First-principles data

## Cu2ZnVS4 in I-4, on the lattice of Cu2ZnSnS4
DFT (PBEsol) results
magnetic moment: 0.1 μB/atom

## La₃Pd₄Cd₄ in Immm
r2SCAN meta-GGA results
density: 8.440 g/cm³
mean distance to the nearest neighbour: 2.855 Å
lattice constant a: 4.208 Å
lattice constant b: 8.044 Å
lattice constant c: 15.02 Å
mean distance from the Cd site to its 10 nearest neighbours: 3.091 Å

## GaAl₃As₄ in R3m
GFN1-xTB (tight binding) results
volume: 22 Å³/atom

## CdPb3SSe3 in Imm2, Imm2 order with 50% unlike pairs
SevenNet-l3i5 (machine-learned potential) results
volume: 29 Å³/atom

## CoP₂O₆ (cobalt metaphosphate) in P3̄1m, constrained to the CoAs₂O₆ lattice
optPBE-vdW results
bulk modulus: 84 GPa

## LaAuSe2 in Pnnm
HSE06 hybrid DFT results
volume: 29 Å³/atom

## SiGeC₂ in P3m1, at 4 GPa
r²SCAN0 results
computed smallest direct gap: 5.316 eV

## HfTa₂C in Cmmm
SG4 results
formation energy: -0.5 eV/atom

## Hf₄InC₂Sb in P6̄m2
SevenNet-l3i5 (machine-learned potential) results
elastic constant C44: 46.10 GPa
Poisson's ratio (Hill average): 0.326
longitudinal speed of sound in a polycrystal: 4.149 km/s
transverse speed of sound in a polycrystal: 2.107 km/s
elastic Debye temperature: 269.6 K

## HfNb₂P in Cmcm, at 10 GPa
BEEF-vdW results
density of states within about 0.2 eV of the Fermi level: 0.464 states/eV per atom

## In₂GaP₂As in Immm, at 15 GPa
DFT (PBEsol) results
volume: 17 Å³/atom

## RbV₂S₂O in P4/mmm, constrained to the CsV₂S₂O lattice
DFT (PBEsol) results
transverse speed of sound in a polycrystal: 2.959 km/s
elastic Debye temperature: 368.2 K

## MgTaCo₂ in Fm3̄m
PET-OMat-S (machine-learned potential) results
remark: without LO-TO splitting
highest zone-center phonon: 336 cm-1

## NbMo₂S₄ in C2/m
SCAN results
density of states within about 0.2 eV of the Fermi level: 0.347 states/eV per atom

## Au₂InPd₇Sn₂ in Cm, at 10 GPa
PET-MAD-S 1.6 (machine-learned potential) results
volume: 16 Å³/atom

## FeTeCl7 in P1, at 4 GPa
DFT-LDA results
magnetic moment: 0.6 μB/atom

## Ga₄As₃N in Pm3̄m
BEEF-vdW results
volume: 18 Å³/atom

## MgHg₂S₃ in Cm
HSE06 hybrid DFT results
energy relative to the Imm2 order: 1.966 meV/atom

## Ca₄Zr₃O₁₀ in I4/mmm
N12 results
volume: 14 Å³/atom

## chalcopyrite copper aluminum diselenide in I4̄2d, -1.5% biaxial strain parallel to (100)
MS-B86bl results
volume: 22 Å³/atom
experiment: unstrained CuAlSe2 (I-42d): volume 21.54 Å³/atom (diffraction)

## Zr6FeGaSn in P-6, -3% biaxial strain in the (0001) plane
r2SCAN meta-GGA results
strain normal to the (0001) plane: 4.114 %

## Ru₃AgCu₄ in Cm
r2SCAN meta-GGA results
density: 10.46 g/cm³
mean distance to the nearest neighbour: 2.520 Å
lattice constant a: 17.54 Å
lattice constant b: 2.637 Å
lattice constant c: 4.578 Å
β of the conventional cell: 94.01 °

## Cs₂NiF₄ in I4/mmm
DFT (PBEsol) results
formation energy: -2.3 eV/atom

## RuPd₄NiSi₃ in Amm2
HISS results
computed band gap: 0.0 eV

## CaAg₂SnSe₄ in I4̄2m, constrained to the CaAg₂SnS₄ lattice
DD-RSH-CAM results
computed band gap: 2.1 eV

## La2Pt8NiPd in P6/mmm, +1% biaxial strain in the (10-10) plane
r2SCAN meta-GGA results
volume: 18 Å³/atom

## Sn₂BiScSe₂S₃ in Cm
DFT (PBEsol) results
volume: 25 Å³/atom

## LaNiCuSi₂ in P4/nmm
DFT (PBEsol) results
formation energy: -0.7 eV/atom

## LaGa₂ in P6/mmm
DFT (PBEsol) results
density of states within about 0.2 eV of the Fermi level: 0.573 states/eV per atom
mean Fermi velocity: 4.415 10⁵ m/s

## CoRuAgCu in Pmm2
DFT (PBEsol) results
magnetic moment: 0.5 μB/atom

## MgBe₃Ge₄P₈ in C2, -2.25% biaxial strain parallel to (001)
r2SCAN meta-GGA results
volume: 18 Å³/atom

## Sr₂Rh₂Pd in Immm
DFT (PBEsol) results
formation energy: -0.3 eV/atom